DFT results

Crystal; Symmetry; System; Method; Remark; Result; experiment
Sn₂S₃Te; Pm, monoclinic; -; HSE06+D3(BJ); -; density of states within about 0.4 eV of the Fermi level 0.086 states/eV per atom; -
Cu7Zn; Fm-3m; -; DFT-r2SCAN; -; density of states within about 0.4 eV of the Fermi level 0.278 states/eV per atom; -
AgAl3; P4/nmm; (100) surface, 8.6 Å film; TM; doubtful: it includes the strain energy of another functional's geometry; surface energy 1.3 J/m²; -
9R Li; -; -; r2SCAN+D4; -; calculated band gap 0.0 eV; band gap 0 eV (a metal, no gap)